* Bi2Sn2Au (C222): DFT (PBEsol) formation energy from the elements -0.03 eV/atom
* AlGa2N3 (P63mc): PBEsol+D3(BJ) mean atomic volume 10.9 Å3/atom
* willemite-II trisilicon tetranitride (I-43d): HSE06@PBE computed bandgap 5.54 eV [experiment: Si3N4 (amorphous): band gap 5.0 eV (stoichiometric)]
* AlGa4Ni (I4/mcm): DFT (PBE) total magnetic moment per atom 0.00 μ_B/atom
* Pb6O (P-31c), (0001) in-plane biaxial strain of -1%: DFT (PBEsol) computed bandgap 0.00 eV
* Al16Ni6IrZr6 (Fm-3m): DFT (PBE) total magnetic moment per atom 0.00 μ_B/atom
* rock-salt sodium fluoride, uniaxially strained by -1% along [110]: MACE-MPA-0 (machine-learned potential) (remark: without LO-TO splitting) highest phonon wavenumber at q = 0 (without LO–TO splitting) 211 cm-1 [experiment: unstrained NaF (Fm-3m): highest zone-centre phonon 250.5 cm⁻¹]
* Cu2PtO4 (I41/a): PET-MAD-S 1.6 (machine-learned potential) Hill shear modulus 46.34 GPa, Young's modulus E in the Hill approximation 124.2 GPa, single-crystal elastic constant C11 246.8 GPa, single-crystal elastic constant C12 99.90 GPa, single-crystal elastic constant C13 65.02 GPa, single-crystal elastic constant C33 217.7 GPa
* HgCdSeTe (Pmm2), (001) in-plane biaxial strain of -1%: Stillinger-Weber (force field) strain energy 1.200 meV per atom, mean in-plane stress σ∥ (positive = tensile) -0.627 GPa
* titanium orthosilicate (Cmmm), uniaxially strained by -1.5% along [100]: DFT (PBE) lowest zone-center optical phonon frequency (negative if imaginary) 112.8 cm-1
* InAlSe3 (P63/mmc): SevenNet-l3i5 (machine-learned potential) bulk modulus K 59 GPa
* vaesite (nickel disulphide), (001) in-plane biaxial strain of +1%: DFT (PBEsol) density 4.800 g/cm^3, mean nearest-neighbor separation 2.156 Å, shortest center-to-vertex distance in the Ni coordination polyhedron 2.300 Å, first-shell Ni bond distance (max.) 2.345 Å, lattice strain Δd/d0 of the (001) planes -0.967 % [experiment: unstrained NiS2 (Pa-3): density 4.435 g/cm³ (300 K)]
* PbGeCS (P3m1), (0001) in-plane biaxial strain of -1%: PBEsol+D3(BJ) computed bandgap 0.00 eV
* GaIn2Sb3Te9, two-dimensional crystal: DFT (LDA) (remark: doubtful) IP 4.77 eV
* platinum dibismuthide (P31m), biaxially strained by -3% in the (0001) plane, cell otherwise fixed: DFT (PBE) near-Fermi-level density of states (DOS, window half-width ≈ 0.2 eV) 0.364 states/eV per atom, mean in-plane stress σ∥ (positive = tensile) -4.989 GPa
* AlGa3N3Sb (P3m1), (0001) in-plane biaxial strain of +2%: rev-vdW-DF2 a 3.230 Å, c-axis lattice parameter 13.88 Å, density 5.296 g/cm^3, mean nearest-neighbor separation 2.053 Å, shortest center-to-vertex distance in the Al coordination polyhedron 1.901 Å, first-shell Al bond distance (max.) 1.945 Å
* CuNa3O3 (P42/mnm), (110) in-plane biaxial strain of +1.5%: DFT (PBEsol) strain energy 2.089 meV per atom, mean in-plane stress σ∥ (positive = tensile) 1.859 GPa
* MoTiHf2Si4 (Pmm2): MACE-MPA-0 (machine-learned potential) mean atomic volume 16.4 Å3/atom
* VMg3N3 (Cmcm): WC mean atomic volume 12.0 Å3/atom
* C15 Al2Sc, 5 GPa: DFT (PBE) (remark: without LO-TO splitting) highest phonon wavenumber at q = 0 (without LO–TO splitting) 508 cm-1
* HgZnS2 (R3m), +3% biaxial strain in the (0001) plane: DFT (LDA) strain energy 13.32 meV per atom, mean in-plane stress σ∥ (positive = tensile) 3.222 GPa
* CaCo2O3 (Pmmn): PBE+U largest atomic spin magnetic moment 2.610 μ_B
* alpha-disodium disulfide: PET-OMAD-S (machine-learned potential) formation energy from the elements -0.84 eV/atom [experiment: formation enthalpy -412.1 kJ/mol for Na2S2]
* NiSi (P63/mmc): DFT (PBE) mean atomic volume 12.9 Å3/atom [experiment: NiSi (Pnma): volume 12.15 Å³/atom (diffraction)]
* CuVCl2F (P2/m): DFT (r2SCAN) (remark: not the ground state) mean distance between the chlorine site and the 4 closest atoms 2.472 Å
* MnFe2Ni9 (P-3m1): MEAM (force field) bulk modulus K 182 GPa
* Sn8CuNi (C222): WC near-Fermi-level density of states (DOS, window half-width ≈ 0.2 eV) 0.390 states/eV per atom
* Cs2SiF6 (Fm-3m), -2% uniaxial strain along [111]: r2SCAN+D3(BJ) computed bandgap 8.23 eV
* Co2Zn3O5 (P-1): PBE+U computed k-mesh bandgap (can be wider than the actual bandgap, values under 0.1 eV given as 0) 1.03 eV
* Zr3Ge3N8 (R3), (0001) in-plane biaxial strain of -2%: HSE06@PBE computed bandgap 3.59 eV
* SnGeSi2O8 (P1), uniaxially strained by +1.5% along [001]: DFT (r2SCAN) mean atomic volume 18.0 Å3/atom
* ZnCdO2 (R3m), (10-10) in-plane biaxial strain of +3%: HSE03 (remark: doubtful: the step to a band edge, which was taken from another method's bands, may not hold here) computed bandgap 0.95 eV